[PBEsol] Ti2VSn intermetallic in Cmcm, in the Ti2NbSn lattice: mean density of states in a window of roughly ±0.2 eV centred on E_F = 1.079 states/eV per atom
[MS1] NbRu3 intermetallic in I4/mmm, under uniaxial strain of -3.6% in the [001] direction, other dimensions fixed: mean density of states in a window of roughly ±0.2 eV centred on E_F = 0.994 states/eV per atom, mean magnitude of the group velocity on the Fermi surface = 4.712 10⁵ m/s, energy relative to the unstrained structure = 27.45 meV per atom, applied uniaxial stress (σ > 0 for tension) = -16.70 GPa
[SevenNet-0 (machine-learned potential)] Al6AuCuLa6Si4 in P-62m, (0001) in-plane biaxial strain of +4.5%: average volume per atom = 23 Å³ per atom
[WC] Zr2MnRh in Cmmm (remark: doubtful: it includes the strain energy of another functional's geometry): formation energy = -0.5 eV/atom
[PET-OMat-S (machine-learned potential)] Mg2MnN3 in P-1: formation energy = -0.6 eV/atom
[B3PW91] Cd6S5Se in P31m: calculated E_gap = 2.4 eV
[SOGGA] vanadium sulfide VS in P6_3mc, parallel (FM) spin order: average volume per atom = 18 Å³ per atom [measured: VS (P63/mmc): volume = 14.21 Å³/atom (diffraction)]
[r2SCAN] sodium lithium tungsten oxide NaLi2WO4 in I-42m: mass density = 5.048 g/cc, ⟨d_NN⟩ = 1.951 Å, lattice parameter along the a axis = 5.279 Å, length of lattice vector c = 6.722 Å, avg. NN distance at the W site (4 neighbors) = 1.848 Å
[r2SCAN] TiSi in Pm-3m: mass density = 4.223 g/cc, ⟨d_NN⟩ = 2.687 Å, lattice parameter along the a axis = 3.103 Å, avg. NN distance at the Ti site (8 neighbors) = 2.687 Å [measured: TiSi (Pnma): density = 4.32 g/cm³ (X-ray)]
[r2SCAN] Cd6Se5Te in P-3m1: average volume per atom = 24 Å³ per atom
[HSE06] nickel copper nitride Ni7CuN2 in P4/mmm, in the Mn7CuN2 lattice: calculated E_gap = 0.0 eV
[HSE06@PBE] cesium gold germanide Cs3AuGe4 in Pmmn, -0.5% [010] uniaxial strain: calculated smallest direct gap = 1.421 eV
[LDA] AsCrS4 in C2/m, initial space group C2/m, form 1: net spin moment = 0.5 Bohr magnetons per atom
[MACE-MPA-0 (machine-learned potential)] Ta3B2 in P4/mbm, +1% uniaxial strain along [100]: average volume per atom = 13 Å³ per atom
[PBEsol] AsB2In2P5 in I-4m2 (remark: without LO-TO splitting): ω_max(Γ) = 685 cm-1
[vdW-DF] In3Se2S2 in C2/m (remark: doubtful: it includes the strain energy of another functional's geometry): formation energy = -0.5 eV/atom